BeGeN2 in Pna2_1, #33, neutral Be monovacancy (VBe), Be-rich
functional: r²SCAN
formation energy: 7.30 eV

Al4InCuS8 in R3m, #160
functional: TASK
calculated band gap Eg: 1.64 eV

ordered Cd0.2Zn0.8Te in I-4, #82, neutral Te monovacancy (VTe), Te-rich
functional: r²SCAN+rVV10
formation energy: 3.11 eV

(211) AuReTa6 surface in Pm-3, #200
functional: r²SCAN+rVV10
specific surface energy: 3.26 J/m²

(110) B2 RuZr surface in Pm-3m, #221
functional: learned potential, on a structure that it relaxed and DFT didn't
E_ads of CO (MLIP energy and geometry, no DFT relaxation): -2.01 eV

(100) Cu4MgNd surface in F-43m, #216
functional: r²SCAN
specific surface energy: 1.31 J/m²

ZrGeTe4 in Cmc21
functional: r²SCAN+D4
total magnetic moment per atom: 0.00 μ_B/atom

InNiEr in P-62m, #189
functional: GGA-PBEsol
shear modulus G: 35 GPa
modulus of elasticity in tension: 93 GPa

(321) Th3P4-type Zr3N4 surface
functional: r²SCAN
specific surface energy: 1.98 J/m²

Te2SO7 in Pmn21
functional: r²SCAN+rVV10
mean atomic volume: 14.2 Å3/atom
measured: volume 14.33 Å³/atom (diffraction)

Sc31VAg32 in Im-3m
functional: r²SCAN
bulk modulus B: 89 GPa

Nd3FeO6 in Cmc21
functional: r²SCAN
mean atomic volume: 15.0 Å3/atom